Computed values

Task: estimate the revPBE+D3 result for L21 Co2VGa.
Answer: spin magnetic moment of Co 0.92 μB and spin magnetic moment of V 0.22 μB

Q: What does r2SCANh give for monoclinic tin niobate [C2/c]?
A: The calculated E_g^dir is 2.64 eV.

Q: What does r2SCAN+rVV10 give for Ba2YInTe5 [Cmc21]?
A: The formation energy per atom is -1.57 eV per atom.

Q: What does r2SCAN0 give for Cu2ZnSiS4 [Pmn21]?
A: The unit cell dimension a is 7.316 Å, the b is 6.450 Å and the lattice parameter c is 6.126 Å.
In the lab, it shows a = 7.437, b = 6.4, c = 6.139 Å (296 K, diffraction, on the paper's own axes).

Task: estimate the SCAN result for 413 MAX phase AlTi4N3.
Answer: unit cell dimension a 2.976 Å and lattice parameter c 23.347 Å
Measurements on it find a = 2.99, c = 23.38 Å (hexagonal, 298 K).

Q: What does r2SCAN give for orthorhombic antimony selenoiodide [Pnma]?
A: The cohesive energy is 2.47 eV per atom.

Q: What does r2SCANh give for monoclinic Ba2V2Te2O11 [P21/m] (geometry: r2SCAN)?
A: The calculated E_g is 4.34 eV.

Q: What does r2SCAN+rVV10 with independent particles and HSE06's gap give for orthorhombic GeS [Pnma] (on the r2SCAN+rVV10 structure) (remark: at long wavelengths)?
A: The index of refraction is 3.21 and the birefringence Δn is 0.0640.
Experimentally, GeS (Pnma) has a refractive index of 3.267 (at 589 nm).

Task: estimate the HSE06 with spin-orbit coupling result for cubic strontium hexaboride [Pm-3m] (geometry: r2SCAN).
Answer: calculated E_g^dir 0.41 eV
As measured, SrB6 (Pm-3m) has a band gap of 1.0 eV (cubic hexaboride (CaB6 type), 20 K, ARPES).

Q: What does vdW-DF-cx give for tetragonal Pb2MnO4 [P-421c] (remark: in its own antiferromagnetic order)?
A: The total magnetic moment per atom is 0.00 μB/atom.

Task: estimate the DD-r2SCANH with spin-orbit coupling result for rhombohedral AgBiP2Se6 [R-3] (geometry optimized at the r²SCAN+rVV10 level).
Answer: calculated E_g^dir 1.75 eV
Experimentally, it has a smallest direct gap of 1.67 eV (at 20 K, by thermoreflectance, on a thin flake).

Q: What does revPBE give for hexagonal lutetium manganite [P63cm]?
A: The total magnetic moment per atom is 0.27 μB/atom.

Task: estimate the HSE06+D3 result for trigonal sodium sulfite [P-3].
Answer: formation energy per atom -1.82 eV per atom
Experiment gives Na2SO3 (P-3) a formation enthalpy of -1123 kJ/mol (298.15 K).

Q: What does optB88-vdW give for rutile MnF2 [P42/mnm] (remark: without LO-TO splitting)?
A: The highest Γ-point phonon frequency is 454 cm-1.
Measurements on it find a highest zone-centre phonon of 476 cm⁻¹ (rutile, single crystal, 298 K, B2g, highest Raman-active mode; infrared modes not listed, Raman scattering).

Q: What does revTPSS give for monoclinic Bi7O5F11 [C2]?
A: The unit cell dimension a is 13.517 Å, the b is 5.574 Å, the lattice parameter c is 9.193 Å and the angle between the a and c axes is 95.57 deg.
Experimentally, it has a = 13.524, b = 5.529, c = 9.189 Å (293 K, powder X-ray diffraction, on the paper's own axes).

Q: What does r2SCAN+rVV10 give for 1T-PtS2 [P-3m1] (remark: the highest polar mode's)?
A: The ω_TO(Γ) is 328 cm-1.